orthorhombic CuO₂Sr, +1% uniaxial strain along [010] by GGA-PBEsol → calculated energy band gap 0.00 eV; vs observed: CuO2Sr (Cmcm): optical gap = 1.42 eV (roughly, for light polarised along the Cu–O chains, at 300 K, by optical absorption and photoreflectance, on a single crystal)
NiRu₂Sn (#123) by HISS → calculated energy band gap 0.00 eV
Hf₂Te₆Ti (#12) by rev-vdW-DF2 → average volume per atom 29.8 A^3/atom
InLa₂O₂ (#139) by DFT-LDA → calculated energy band gap 0.00 eV
Fe₁₂Mn₃Ni (#221) by AM05 → net spin moment 2.27 Bohr magnetons per atom
C₂₂H₁₄N₂O₂S (#15), +0.8% biaxial strain in the (100) plane by HSE06+D3(BJ) → calculated lowest direct bandgap 2.465 eV
TiV2NiSi2 (R-3m), -4.5% biaxial strain in the (0001) plane by r²SCAN → average volume per atom 14.9 A^3/atom
Ge₄LuTiZr₄ (#83) by r²SCAN → DOS within ~0.2 eV of E_F 0.865 states/eV per atom, Hill-averaged shear modulus G_H 77.60 GPa, Young's modulus (Voigt–Reuss–Hill average) 191.9 GPa, elastic tensor component C11 223.2 GPa, elastic tensor component C12 73.18 GPa, elastic tensor component C13 76.06 GPa
Ti3Te4 (R-3), +2% biaxial strain in the (0001) plane by HSE → average volume per atom 28.6 A^3/atom
AgCa₂CuF₂S₂ (#115) by PET-MAD-S 1.6 (machine-learned potential) → average volume per atom 16.2 A^3/atom
Mn₄Ni₅ (#139) by PET-OMat-S (machine-learned potential) (remark: not the ground state) → wavenumber of the lowest-lying optical phonon at the Brillouin zone centre (negative if imaginary) 113.2 1/cm
HfSe₃TaTe (#156) by rVV10 → lattice parameter a 3.718 angstrom, unit-cell edge length c 12.79 angstrom, D_calc 7.848 g/cm^3, mean NN distance 2.703 angstrom
V2Au3 (I4/mmm) by r²SCAN → calculated energy band gap 0.00 eV
Au₂Ge₂Sm (#139) by r²SCAN → average volume per atom 20.7 A^3/atom
AgAuCu₈ (#10) by GGA-PBEsol → DOS within ~0.2 eV of E_F 0.286 states/eV per atom, Hill-averaged shear modulus G_H 52.46 GPa, Young's modulus (Voigt–Reuss–Hill average) 141.8 GPa, Hill-averaged Poisson ratio 0.352, longitudinal sound velocity v_l (polycrystalline) 4.638 km/s, aggregate shear-wave velocity V_S 2.219 km/s
CuIn₃La₃Pt₂ (#189), +1.5% shear strain between [0001] and [1-100] by r²SCAN → mean NN distance 2.922 angstrom, shortest In–X distance (X in the first shell) 2.750 angstrom, distance from In to its farthest first-shell neighbor 3.515 angstrom
L12 Fe3Pt (Pm-3m) by r²SCAN (remark: doubtful: this method may have relaxed the cell to another structure than the given one) → formation energy per atom -0.16 eV/atom
CoMo₄NiRu₆ (#8) by optB88-vdW → DOS within ~0.4 eV of E_F 1.043 states/eV per atom
Na2CdPb (Cmcm) by r²SCAN → average volume per atom 28.9 A^3/atom; vs observed: Na2CdPb (F-43m): volume = 25.22 Å³/atom (diffraction)
CoCuTi₄ (#123), +1% biaxial strain in the (110) plane by SCAN+rVV10 → DOS within ~0.2 eV of E_F 0.599 states/eV per atom, spin polarization near the Fermi level 0.30 %, maximum atom-resolved spin moment 1.154 μB
C₂H₄S₂ (#33) by r²SCAN+D3(BJ) → calculated lowest direct bandgap 2.358 eV
InSb (#53) by SevenNet-0 (machine-learned potential) → formation energy per atom 0.07 eV/atom; vs observed: InSb (cubic, F-43m): formation enthalpy = -30.5 kJ/mol, or -0.158 eV/atom (298 K)
Cu₅S₇Sn₂ (#5), +1.2% biaxial strain in the (100) plane by WC → DOS within ~0.4 eV of E_F 0.359 states/eV per atom, total energy per atom referenced to zero strain 1.580 meV atom⁻¹, half-trace of the in-plane stress tensor (compression negative) 1.070 GPa
BaPtNiAl5 (Imm2) by r²SCAN → average volume per atom 19.2 A^3/atom